Formula	Space group	Case	experimental value	Theory	Remark	Theoretical Eg [eV]
HfVO4	Cmmm	+1.6% uniaxial strain along [100], other dimensions held	-	PBE	-	0.00
Al2AsSb	P3m1, trigonal	-	-	PBE0	-	1.62
Cs2PdBr4	P4/mmm, tetragonal	-	-	PBE	-	1.39
CuAu-I GaAlAs2	-	-1.5% (001) biaxial strain, out-of-plane dimension fixed	-	HSE06@PBE	-	1.72
rock-salt LuS	Fm-3m	-2% biaxial strain in the (110) plane	-	PBEsol	-	0.00
ZrCl4	P2/c, monoclinic	uniaxially strained by -1.5% along [010]	-	PBE+D3(BJ)	-	3.54
IrCu2Al3	Cmmm, orthorhombic	(001) plane strained biaxially by +2.4%	-	PBEsol	-	0.00
zinc-blende SiGe	F-43m, cubic	-	Si0.5Ge0.5 (alloy, amorphous): optical gap 1.43 eV (film, hydrogenated a-Si,Ge:H, about 50 at.% Ge, magnetron sputtered, Tauc plot)	GW (G₀W₀@PBE)	-	1.02
InAlO3	Cm, monoclinic	-	-	PBEsol	-	1.84
CdZnSi2O6	R3, rhombohedral	-	-	GW (G₀W₀@PBE)	-	4.96
TiNiGe	Pnma, orthorhombic	pressure: 3 GPa	-	LDA	-	0.00
Ge2PtS3Se3	-	isolated sheet, lattice fixed to that of Sn2PtS3Se3	-	PBE	-	0.79
rutile SnO2	P42/mnm, tetragonal	(001) plane strained biaxially by -1.6%	unstrained SnO2 (P42/mnm): band gap 3.47 eV (298 K)	PBEsol	-	1.02
CdBeTiPb2	P4/nmm	-	-	PBE	-	0.00
B11 TiAg	P4/nmm	+1.5% uniaxial strain along [100], other dimensions held	-	LDA	-	0.00
NbCoPb	F-43m, cubic	(110) plane strained biaxially by +4.5%	-	PBEsol	-	0.51
TiGeO4	F-43m, cubic	lattice fixed to that of SiGeO4	-	WC	-	5.53
Sr2PbSnO6	P4/mmm	at 2.5 GPa	-	PBE	doubtful: so small a gap may close between the k-points	0.09
Pt3Pd4NiSi8	Pm, monoclinic	uniaxially strained by +3% along [100]	-	r2SCAN	-	0.00
Nb2CN	P4/nmm, tetragonal	uniaxial [001] strain of -2.4%, laterally clamped	-	r2SCAN	-	0.00
WMoS3Se	P3m1, trigonal	(0001) plane strained biaxially by -0.75%	-	GW (G₀W₀@PBE)	doubtful	1.19
BiScO3	Pm-3m, cubic	lattice fixed to that of BiAlO3	-	PBEsol	-	1.15
Sc4In3YN8	Pm	-1.6% biaxial strain in the (001) plane	-	PBEsol	-	0.79
InGaSe2	-	isolated sheet	-	PBEsol	-	1.66
SnSiC2	P-3m1, trigonal	-	-	rev-vdW-DF2	-	0.69
SnO	Cmc21	-	SnO (P4/nmm): band gap 0.7 eV (indirect, approximate)	rev-vdW-DF2	-	1.33
K3TaNb2O9	Amm2, orthorhombic	-	-	mBJ	-	2.93
CaIrO3-type MgGeO3	-	-	MgGeO3 (Pbca): optical gap 5.68 eV (polycrystal, 295 K, diffuse reflectance)	HSE06@PBE	-	4.50
Cd2Zn2Se2TeS	P3, trigonal	-	-	r2SCAN0	-	2.99
B5N2P3	Imm2, orthorhombic	(010) plane strained biaxially by +1%	-	HSE06@PBE	-	1.50
Co2Ge	Pnma	-	Co2Ge (hexagonal, P63/mmc): band gap 0 eV (metallic, no gap)	PW91	-	0.00
Mg3ZnO4	P4/mmm, tetragonal	uniaxially strained by -3.6% along [001]	-	GW (G₀W₀@PBE)	-	4.69